First-principles data

[PBEsol] AlScB2N4 (space group Pm), -3% [001] uniaxial strain: lattice constant a = 4.483 Å, b = 2.896 Å, lattice constant c = 5.194 Å, calculated density = 3.688 g/cm³, mean NN distance = 1.635 Å, minimum distance from B to its nearest neighbors = 1.493 Å
[r2SCAN] MoW2O9 (space group P4/mmm), P = 8 GPa: ΔV/V0 = -2.988 %
[PBE] CoPd3Cu2Sn6 (space group P-3m1): enthalpy of formation = -0.18 eV/atom
[PBEsol] Mn2SrSb2 (space group P-3m1) (remark: not the ground state): density of states within about 0.2 eV of the Fermi energy = 1.169 states/eV per atom, spin polarisation of the electronic states near the Fermi level = -46.94 %, maximum local spin moment = 2.994 μ_B
[PBE+D3(BJ)] SnSTe (space group P3m1), P = 6 GPa: calculated bandgap = 0.00 eV
[HSEsol] WTe2, two-dimensional structure, strained +0.5% along both in-plane axes (remark: doubtful: the step to a band edge, which was taken from another method's bands, may not hold here): EA = 3.45 eV
[r2SCAN] CaCO3 (space group Pnma), +0.8% (001) biaxial strain: cell volume per atom = 12.5 Å3/atom [expt.: unstrained CaCO3 (Pnma): volume = 11.35 Å³/atom (diffraction)]
[PBEsol] TeSe (space group C2): lattice constant a = 13.25 Å, b = 4.144 Å, lattice constant c = 7.212 Å, calculated density = 6.192 g/cm³, mean NN distance = 2.665 Å, interaxial angle β in the conventional cell = 122.9 °
[PBEsol] rhombohedral AgBiSe2 (space group R-3m), +3.6% uniaxial strain along [11-20], other dimensions held: mean NN distance = 2.834 Å, minimum distance from Se to its nearest neighbors = 2.791 Å, distance from Se to its farthest first-shell neighbor = 2.985 Å
[PBEsol] CsCNS (space group Pnma): cell volume per atom = 25.5 Å3/atom [expt.: volume = 26.31 Å³/atom (diffraction)]
[PBE0@PBE] ZnSn3O4 (space group Pmm2): calculated lowest direct band-gap energy E_dir = 3.039 eV
[PBEsol] In6P5As (space group Cm), +1% [001] uniaxial strain: distance from As to its farthest first-shell neighbor = 2.620 Å, mean transverse normal strain = -0.280 %
[SevenNet-l3i5 (machine-learned potential)] ScSi2TaO8 (space group I-4m2) (remark: without LO-TO splitting): highest optical phonon frequency at Γ = 1008 cm⁻¹
[TPSS] Au3Ge (space group Fm-3m): density of states within about 0.2 eV of the Fermi energy = 0.194 states/eV per atom, ⟨vF⟩ = 11.39 10⁵ m/s
[MACE-MPA-0 (machine-learned potential)] EuSrTi2O6 (space group P4/mmm): Hill shear modulus = 104.9 GPa, E_Hill = 262.8 GPa, elastic constant C11 = 318.6 GPa, elastic constant C12 = 107.0 GPa, elastic constant C13 = 105.9 GPa, elastic constant C33 = 317.2 GPa
[PBEsol] wurtzite GeC, P = 3 GPa: ΔV/V0 = -1.546 %
[PBEsol] NbTaN2 (space group P-6), -3% (0001) biaxial strain: cell volume per atom = 10.7 Å3/atom
[LDA] SiGe (space group R-3m), +1.5% [0001] uniaxial strain: mean transverse normal strain = -0.249 %
[PBE] Zn6S3Se2Te (space group P3m1) (remark: doubtful: the gap is so narrow that the bands may be inverted): average electron effective mass = 0.11 mₑ
[MACE-MPA-0 (machine-learned potential)] AlCuIr (space group P3m1): bulk modulus B = 170 GPa
[PW91] Bi2Br3I3, two-dimensional structure (remark: doubtful): IP = 6.80 eV
[optB88-vdW] BiCuSeO (space group P4/nmm): average electron effective mass = 0.27 mₑ
[PBE] ZrAg2SrSe4 (space group Cmm2): bulk modulus B = 23 GPa
[r2SCAN] PbSc2B2O7 (space group R32), -2% uniaxial strain along [0001]: cell volume per atom = 16.7 Å3/atom